Formula, Space group, Theory, Remark, Result, experiment
Ba4LaTiNb3O15, P3m1, r2SCAN meta-GGA, -, convex hull distance ΔE_hull 40 meV/atom; cohesive energy 6.55 eV atom⁻¹; density 6.33 g/cm^3, -
Ca2ZnGa6, C2/m, r2SCAN meta-GGA, -, formation energy from the elements -0.3 eV atom⁻¹, -
CaLa2N, R3m, r2SCAN+rVV10, -, mean Bader charge on lanthanum atoms 0.90 e; mean Bader charge on nitrogen atoms -1.86 e, -
Sc4PdZn2Ga, #166, r2SCAN meta-GGA, -, mean Bader charge on scandium atoms 1.48 e; mean Bader charge on palladium atoms -1.99 e; mean Bader charge on zinc atoms -1.16 e; mean Bader charge on gallium atoms -1.63 e, -
K2CuH3, Cmce, r2SCAN meta-GGA, -, mean atoms-in-molecules (AIM) basin volume for K 22.4 Å³; mean atoms-in-molecules (AIM) basin volume for Cu 18.5 Å³; mean atoms-in-molecules (AIM) basin volume for H 12.3 Å³, -
Li2NiMn2O6, #64, r2SCAN+U, -, pressure derivative of the band gap 18.9 meV/GPa; calculated volume deformation potential of the band gap aV -1.92 eV; calculated aV (lowest direct gap) -1.28 eV; slope of ln(magnetic moment) vs. ln(volume) 0.32; bulk modulus 101 GPa, -
Zr2MnCoIr2Al2, #115, r2SCAN meta-GGA, -, absolute value of eQV_zz/h at the manganese nucleus 5.77 MHz; maximum manganese nuclear quadrupole resonance (NQR) frequency 1.73 MHz; electric field gradient Vzz at Co -0.42 ×10²¹ V/m²; η of the EFG at Co 0.00; absolute value of eQV_zz/h at the cobalt nucleus 4.26 MHz; maximum cobalt nuclear quadrupole resonance (NQR) frequency 0.912 MHz, -
Nb2MoRh, P4/mmm, r2SCAN meta-GGA, -, interband contribution to ε2 at 3 eV 21; interband contribution to ε2 at 5 eV 15, -
AgNiAuF6, #163, r2SCAN+U, -, electric field gradient Vzz at F -11.3 ×10²¹ V/m²; η of the EFG at F 0.91, -
La3PuO4Cl4, Pmm2, r2SCAN+U, -, magnitude of the Pu spin magnetic moment with spin-orbit coupling 4.24 μ_B; total spin magnetic moment with spin-orbit coupling 4.84 μB per formula unit, -
CuInZrSe3, #11, r2SCAN meta-GGA, -, electron band mass 0.70 m_e, -
SrCuTiSe3, #63, r2SCAN meta-GGA, -, mean Bader charge on strontium atoms 1.52 e; mean Bader charge on copper atoms 0.34 e; mean Bader charge on titanium atoms 1.60 e; mean Bader charge on selenium atoms -1.15 e, -
HgGeSb2, #122, r2SCAN+rVV10, -, B0 50 GPa, -
NbCoNiZn, #216, r2SCAN meta-GGA, -, mean Bader charge on niobium atoms 1.11 e; mean Bader charge on cobalt atoms -0.45 e; mean Bader charge on nickel atoms -0.66 e; mean Bader charge on zinc atoms 0.00 e, -
RbMoO(PO4)Cl, #129, r2SCAN+U, -, ⟨μ_spin(Mo)⟩ including induced moments 1 μ_B, -
Pt5Zn6, #71, r2SCAN meta-GGA, -, "number of 5d electrons per platinum atom in filled states 9.3; platinum 5d band centre (filled states only, Fermi level at zero) -3.60 eV; number of 3d electrons per zinc atom in filled states 10; zinc 3d band centre (filled states only, Fermi level at zero) -7.50 eV", -
CaFe2O4-type BaHo2O4, -, r2SCAN meta-GGA, -, Pugh's ratio B/G 1.96; speed of longitudinal sound waves 5.16 km/s; transverse wave speed cT 2.85 km/s; average elastic wave velocity vm 3.17 km/s; T_Debye 380 K; theoretical minimum κL 0.98 W/m-K, -
LaCoSb2, #129, HSE06 hybrid DFT, -, calculated band gap 0.0 eV, -
Sr12As5N2, #12, r2SCAN+rVV10, -, B0 37 GPa, -
BaPd2Ag3, P6/mmm, r2SCAN meta-GGA, -, CIELAB lightness 75; a* coordinate in CIELAB color space 1; CIELAB yellow-blue coordinate b* 7; metric chroma C*ab 7, -
BaAg(SO4)2, #12, r2SCAN meta-GGA, -, 44 component of the elastic stiffness tensor in Voigt notation 29.9 GPa; 55 component of the elastic stiffness tensor in Voigt notation 12.0 GPa; 66 component of the elastic stiffness tensor in Voigt notation 6.4 GPa; 15 component of the elastic stiffness tensor in Voigt notation 9.0 GPa; 25 component of the elastic stiffness tensor in Voigt notation 0.3 GPa; 35 component of the elastic stiffness tensor in Voigt notation -1.3 GPa, -
LaNiAl3, #107, r2SCAN meta-GGA, -, "number of 3p electrons per aluminum atom in filled states 2.2; aluminum 3p band centre (filled states only, Fermi level at zero) -2.71 eV", -
BaDy2Te4, #62, HSE06 hybrid DFT, 4f levels left out, calculated Eg (direct) 1.34 eV; calculated band gap with SOC 1.12 eV; calculated min. direct gap (incl. SOC) 1.12 eV, -
TiNb2Rh, P4mm, r2SCAN meta-GGA, -, Ti 3d PDOS at EF (states/eV/Ti atom) 0.59; Nb 4d PDOS at EF (states/eV/Nb atom) 0.59; Rh 4d PDOS at EF (states/eV/Rh atom) 0.52, -
PbAcTaO6, #163, HSE06 hybrid DFT, -, calculated Eg (direct) 3.51 eV; calculated band gap with SOC 3.47 eV; calculated min. direct gap (incl. SOC) 3.47 eV, -
CaZrSb, #129, r2SCAN+rVV10, -, width of the hyperbolic frequency range 0.26 eV; mean interband ε″ (800–2500 nm) 11, -
Cu2MnSiS4, #31, r2SCAN meta-GGA, -, antiferromagnetic ordering temperature 8.9 K; magnetic ordering temperature in the mean-field approximation 21 K; Curie-Weiss temperature θCW -24 K; magnon band width 2.3 meV; fastest spin-wave speed 1.7 km/s, "Néel temperature = 8 K (for Mn, of the Mn moments, from the magnetic susceptibility, on a polycrystal), Curie-Weiss temperature = -12.5 K (from the magnetic susceptibility, on a polycrystal)"
La6FeAs2, #189, r2SCAN+rVV10, -, dNN(La–Fe) 2.91 Å; dNN(La–As) 3.16 Å, -
CeCo4B4-type ErRh4B4, -, r2SCAN meta-GGA, -, spectral reflectance R(λ) at 450 nm 53 %; spectral reflectance R(λ) at 550 nm 51 %; spectral reflectance R(λ) at 633 nm 54 %; spectral reflectance R(λ) at 650 nm 55 %, -
TiFePtGa, #216, r2SCAN meta-GGA, -, unscreened Drude plasma frequency ħω_p 3.12 eV; lowest plasmon frequency 15.53 eV; αs (opaque sample) 47 %; T_lum (film thickness 10 nm) 22 %; mean interband ε″ (800–2500 nm) 30, -
YScRhPd, F-43m, r2SCAN meta-GGA, -, "number of 4d electrons per palladium atom in filled states 9.3; palladium 4d band centre (filled states only, Fermi level at zero) -3.68 eV", -
Ba3Sr2LaTe6, #12, r2SCAN+rVV10, -, plasma energy 2.20 eV; root-mean-square Fermi velocity 5.43 ×10⁵ m/s; product of resistivity and mean free path 56.7 ×10⁻¹⁶ Ω m²; minimum unscreened plasma frequency 1.88 eV; maximum plasma frequency 2.39 eV; resistivity × MFP along the best axis 49.8 ×10⁻¹⁶ Ω m², -